DFT results

PET-OMat-S (machine-learned potential) predicts that monoclinic ScBN$_2$ [P2/m] (remark: without LO-TO splitting) has an ω$_{max}$(Γ) of 1056 cm⁻¹.
r2SCAN+D3(BJ) gives tetragonal V$_2$Sn [I4/mmm] an average volume per atom of 15.4 Å³/atom.
r²SCAN gives ZrGa2 [P6/mmm] (+1.5% shear strain between [0001] and [11-20]) (remark: without LO-TO splitting) an ω$_{max}$(Γ) of 298 cm⁻¹.
WC gives trigonal BaSrAl$_2$Ga$_2$O$_8$ [P$\bar{3}$] ((0001) in-plane biaxial strain of +0.5%) an average volume per atom of 14.2 Å³/atom.
SOGGA predicts that orthorhombic ordered ZnS$_{0.75}$Se$_{0.25}$ [Pmm2] has a static k value of 9.3.
LDA gives AlB2-type scandium diboride an average volume per atom of 9.6 Å³/atom. When ScB2 (P6/mmm) is measured, the volume is 10.08 Å³/atom (diffraction).
r2SCAN+D3(BJ) predicts that ZrSe2Br2 [C2/m] has an E$_f$ of -1.42 eV per atom.
r²SCAN predicts that Ga3Al5 [Cmmm] (remark: doubtful: the k-mesh, or the interpolation on it, may be too coarse) has an a of 7.814 Å, a unit-cell parameter b of 7.918 Å, a length of lattice vector c of 4.239 Å and an average nearest-neighbor distance of 2.772 Å.
GGA-PBEsol predicts that cubic Al$_3$BN$_4$ [P$\bar{4}$3m] (6 GPa) has a calculated band gap E$_g$ of 3.26 eV.
GGA-PBEsol predicts that rhombohedral In$_2$Al$_2$P$_3$As [R3m] (uniaxial [0001] strain of +2%) has an average volume per atom of 23.7 Å³/atom.
vdW-DF3-opt1 gives monoclinic In$_2$BiSbS$_2$ [Cm] an electron effective mass m* of 0.12 m_0.
LDA predicts that trigonal Ga$_5$AlPAs$_5$ [P3m1] (remark: doubtful: it includes the strain energy of another functional's geometry) has an E$_f$ of -0.34 eV per atom.